{"formula": "chalcopyrite AgAlTe2", "case": "ε_biax = +0.75% in the (001) plane", "xc": "PBE+D3(BJ)", "theoretical Eg^dir [eV]": 1.336, "measured": "unstrained AgAlTe2 (chalcopyrite, I-42d): band gap = 2.27 eV (300 K)"}
{"formula": "tetragonal ZrOS", "sg": "#129", "xc": "LDA", "theoretical Eg^dir [eV]": 0.548}
{"formula": "trigonal In2AlSb3", "sg": "#156", "xc": "LDA", "theoretical Eg^dir [eV]": 0.235}
{"formula": "HfZrO4", "sg": "Pmmn", "case": "-0.75% biaxial strain in the (001) plane", "xc": "PBE0@PBE", "theoretical Eg^dir [eV]": 7.060}
{"formula": "MgSnO2", "sg": "P21/m", "xc": "PBE+D3(BJ)", "theoretical Eg^dir [eV]": 2.335}
{"formula": "orthorhombic CuGaSSe", "sg": "#25", "case": "using the CuInSSe cell parameters", "xc": "r2SCAN", "remark": "doubtful: the gap is so narrow that the bands may be crossed or inverted", "theoretical Eg^dir [eV]": 0.073, "measured": "unstrained CuGaSSe (I-42d): optical gap = 1.92 eV (absorption)"}
{"formula": "rhombohedral BaMgC2O6", "sg": "#167", "case": "under 12 GPa pressure", "xc": "PBE", "theoretical Eg^dir [eV]": 4.207}
{"formula": "rutile MgF2", "sg": "P42/mnm", "xc": "HSEsol", "theoretical Eg^dir [eV]": 9.258, "measured": "band gap = 12.4 eV (reflectance)"}
{"formula": "rhombohedral In5Sb4Bi", "sg": "#160", "case": "using the Ga5Sb4Bi cell parameters", "xc": "PBE", "remark": "doubtful: the gap is so narrow that the bands may be crossed or inverted", "theoretical Eg^dir [eV]": 0.033}
{"formula": "trigonal ordered In0.5Ga0.5As", "sg": "#156", "case": "-1.5% (0001) biaxial strain, out-of-plane dimension fixed", "xc": "r²SCANh", "theoretical Eg^dir [eV]": 0.400, "measured": "In0.5Ga0.5As (alloy, F-43m): band gap = 0.72 eV (polycrystal, 300 K, direct, n = 5e16 to 2.5e18 cm-3, photoconductivity)"}
{"formula": "orthorhombic ordered Ga0.75Al0.25P", "sg": "#38", "case": "ε_biax = -1% in the (001) plane", "xc": "PBE", "theoretical Eg^dir [eV]": 1.618}
{"formula": "tetragonal Ca2CdSnF8", "sg": "#99", "xc": "r²SCAN+rVV10", "theoretical Eg^dir [eV]": 3.522}
{"formula": "zinc-blende Si0.5Ge0.5", "xc": "LDA", "theoretical Eg^dir [eV]": 2.133}
{"formula": "rock-salt NaBr", "sg": "#225", "case": "ε_biax = -1.5% in the (111) plane", "xc": "HSE06", "theoretical Eg^dir [eV]": 5.208, "measured": "unstrained NaBr (Fm-3m): band gap = 7.1 eV"}
{"formula": "wurtzite BeO", "case": "uniaxial strain ε = -0.8% along [0001]", "xc": "GW (G0W0 from LDA)", "theoretical Eg^dir [eV]": 10.73, "measured": "unstrained BeO (bromellite, P63mc): band gap = 10.2 eV"}
{"formula": "orthorhombic PbSrZr2O6", "sg": "#38", "xc": "PBE0@PBE", "theoretical Eg^dir [eV]": 5.801}